Computed values

r2SCAN gives Bi2RuFeO6 in R3, #146 (+0.8% uniaxial strain along [0001]) an average volume per atom of 12.6 Å^3/atom.
revPBE gives MoSeTe in P-6m2, #187 (remark: doubtful) a directional harmonic mean hole mass ⟨1/mh*⟩⁻¹ of 1.021 m_e.
PBEsol predicts that Be2RuPt in P4/mmm, #123 (+1.2% shear strain between [100] and [001]) (remark: without LO-TO splitting) has a highest optical phonon frequency at Γ of 505 1/cm.
PBE predicts that a sheet of CdCl2 (+1% uniaxial strain in its plane, at right angles to a shortest lattice vector) (remark: without LO-TO splitting) has a highest optical phonon frequency at Γ of 222 1/cm.
PET-MAD-S 1.6 (machine-learned potential) predicts that TaNbVN3 in P-6m2, #187 (P-6m2 order with 14% unlike pairs) has a modulus of rigidity (Hill average) of 228.8 GPa, a polycrystalline Young's modulus (Hill) of 543.0 GPa, a max. Γ phonon freq. (computed cell) of 750.0 1/cm, a ΔE relative to the P3m1 configuration of -1.183 meV/atom, a Poisson's ratio from the Hill-averaged bulk and shear moduli of 0.186 and a vL (polycrystal) of 7.697 km/s.
SevenNet-0 (machine-learned potential) gives BeZn3S4 in P3m1 a bulk elastic modulus of 72 GPa.
LAK gives Ti2IrPdSi4 in Pm (+1.5% uniaxial strain along [010]) a mean density of states in a window of roughly ±0.2 eV centred on EF of 0.448 states/eV per atom.
PBEsol+D3(BJ) predicts that Li4SrN2 in I41/amd, #141 has an electron band mass of 0.26 m_e.
PBEsol predicts that α-GeTe in R3m, #160 (-0.8% biaxial strain in the (0001) plane) (remark: without LO-TO splitting) has a highest optical phonon frequency at Γ of 124 1/cm. Measurements on unstrained GeTe (rhombohedral, R3m) find a highest zone-centre phonon of 122 cm⁻¹ (A1 mode, Raman).
PBEsol predicts that Ba2Ag2PSb in P-6m2 (remark: without LO-TO splitting) has a highest optical phonon frequency at Γ of 182 1/cm.
PET-OMat-S (machine-learned potential) predicts that BiFeTe3 in Pm-3m, #221 (remark: without LO-TO splitting) has a highest optical phonon frequency at Γ of 218 1/cm.
PBE predicts that a two-dimensional (2D) nanosheet of WS2 (+1% biaxial strain in its plane) has a work function φ of 5.68 eV.
PBEsol predicts that K2TlInO2Se2 in Pmm2, #25 (+3.6% shear strain between [100] and [001]) has a mean nearest-neighbor separation of 2.378 Å, a minimum first-shell distance around Se of 2.583 Å and a maximum distance from Se to its first-shell neighbors of 2.642 Å.
PBE+D3(BJ) predicts that AlB2As3 in P-3m1, #164 (at 4.5 GPa) has an average volume per atom of 15.0 Å^3/atom.
PBEsol predicts that NaAgB2S4 in I422, #97 has a calculated bandgap energy of 1.45 eV.
HSE06@PBE predicts that a two-dimensional (2D) nanosheet of ZrSSe (on the lattice of SnSSe) (remark: doubtful) has an electron affinity of 4.58 eV.
r2SCAN gives ordered Ga0.4Al0.6Sb in Imm2, #44 (-2.25% biaxial strain in the (100) plane) a directional harmonic mean hole mass ⟨1/mh*⟩⁻¹ of 0.170 m_e, an energy relative to the unstrained structure of 11.32 meV/atom and an average in-plane stress (σxx + σyy)/2 (tensile > 0) of -2.764 GPa.
PBE predicts that KSrCO3F in P-6m2, #187 has a static εr of 12.1.
r2SCAN+D3(BJ) gives LiSc in P4/nmm, #129 (P4/nmm order with 50% unlike pairs) a formation energy from the elements of 0.17 eV atom⁻¹.
rev-vdW-DF2 predicts that BaMnAsCl in Cm, #8 (+3.6% biaxial strain in the (001) plane, other dimensions held) has a maximum local spin moment of 4.119 μB, an energy relative to the unstrained structure of 19.03 meV/atom and an average in-plane stress (σxx + σyy)/2 (tensile > 0) of 2.824 GPa.
PBE gives Bi3SbSeTe5 in Cm, #8 a calculated lowest direct bandgap of 0.428 eV.
PBEsol predicts that BeZnS2 in R3m, #160 has an average volume per atom of 16.7 Å^3/atom.
GFN1-xTB (tight binding) gives diamond cubic Si a modulus of rigidity (Hill average) of 46.83 GPa, a polycrystalline Young's modulus (Hill) of 118.5 GPa, a stiffness matrix element C11 of 129.1 GPa, a stiffness matrix element C12 of 61.46 GPa, a stiffness matrix element C44 of 58.23 GPa and a Poisson's ratio from the Hill-averaged bulk and shear moduli of 0.265. Experimentally, it has a shear modulus of 65.97 GPa (298 K), a Young's modulus of 160 GPa (298 K), a C11 of 165.7 GPa (single crystal, 293 K, ultrasonic), a C12 of 63.9 GPa (cubic, single crystal, 298 K), a C44 of 79.6 GPa (cubic, single crystal, 298 K) and a Poisson's ratio of 0.22 (polycrystal, polysilicon).
PBEsol gives Al3As2Sb in I-4m2 a lattice constant a of 4.135 Å, a lattice constant c of 17.48 Å, a density ρ of 3.918 g cm⁻³ and a mean nearest-neighbor separation of 2.508 Å.
PBE predicts that WSiAs in P4/nmm, #129 (remark: without LO-TO splitting) has a highest optical phonon frequency at Γ of 434 1/cm.
PBE gives V5Bi4Sb5 in P4/n a formation energy from the elements of 0.15 eV atom⁻¹.
PBE predicts that FeCo2Ni in P4/mmm, #123 has a net magnetization of 1.53 μ_B/atom.
MACE-MPA-0+D3(BJ) (machine-learned potential) predicts that β-Si3N4 in P63/m, #176 (started as P63/m) has an average volume per atom of 10.4 Å^3/atom. Experiment gives Si3N4 (P63/m) a volume of 10.40 Å³/atom (295 K, diffraction).
EAM (force field) gives Fe3Co3Pt2 in Pmmm, #47 a modulus of rigidity (Hill average) of 41.59 GPa, a polycrystalline Young's modulus (Hill) of 115.7 GPa, a Poisson's ratio from the Hill-averaged bulk and shear moduli of 0.391, a vL (polycrystal) of 4.251 km/s, a transverse sound velocity vt of the polycrystalline aggregate of 1.799 km/s and an elastic Debye temperature θD of 265.5 K.
PBE+D3(BJ) gives MgSn2ZnO4 in P4/nmm (at 2 GPa) an average volume per atom of 14.0 Å^3/atom.
PBE+D3(BJ) gives ordered SnS0.5Se1.5 in P-3m1, #164 (-2% uniaxial strain along [1-100]) a lattice constant a of 3.745 Å, a lattice constant c of 24.00 Å, a density ρ of 5.698 g cm⁻³, a mean nearest-neighbor separation of 2.662 Å, a minimum first-shell distance around Se of 2.693 Å and a maximum distance from Se to its first-shell neighbors of 2.719 Å.
PBE predicts that LuIn3O6 in R3, #146 has an average volume per atom of 13.4 Å^3/atom.